Calculated properties

formula	space group	case	theory	atomic volume [Å^3/atom]	measured
monoclinic Cd<sub>3</sub>Sn<sub>3</sub>Se<sub>4</sub>Te<sub>2</sub>	C2/m, #12	-	PBEsol	25.9	-
36H-SiC	-	-	r2SCAN+D3(BJ)	10.2	volume 10.33 Å³/atom (diffraction)
rhombohedral Ce<sub>2</sub>SeH<sub>4</sub>	R-3m, #166	-	r2SCAN	14.5	-
triclinic InGa<sub>3</sub>Al<sub>2</sub>As<sub>2</sub>Sb<sub>4</sub>	P1, #1	+2% uniaxial strain along [010]	r2SCAN	28.1	-
tetragonal strontium aluminum niobium oxide Sr<sub>2</sub>AlNbO<sub>6</sub>	P4/mmm, #123	-2% uniaxial strain along [001]	r2SCAN	11.9	-
tetragonal ordered Cd<sub>0.25</sub>Mg<sub>0.75</sub>S	I-42m, #121	-	PBEsol	23.0	-
orthorhombic strontium tin oxide SrSnO<sub>3</sub>	Imma, #74	at 7.5 GPa	WC	12.9	SrSnO3 (Pnma) at ambient pressure: volume 13.07 Å³/atom (diffraction)
Ti2VSi2	P4/mbm	-	PET-OMat-S (machine-learned potential)	14.6	-
tetragonal yttrium zirconium germanide YZrGe	P4/nmm, #129	-	r2SCAN	23.2	-
cubic Ca-Zr-Ir-Al compound CaZrIrAl	F-43m, #216	-	MACE-MPA-0 (machine-learned potential)	18.3	-
hexagonal Mg-Ga compound Mg<sub>7</sub>Ga	P-6m2, #187	-	r2SCAN	21.3	-
hexagonal Sr-Ir-In compound SrIr<sub>2</sub>In<sub>9</sub>	P6/mmm, #191	-1.2% biaxial strain in the (11-20) plane	PBEsol	23.6	-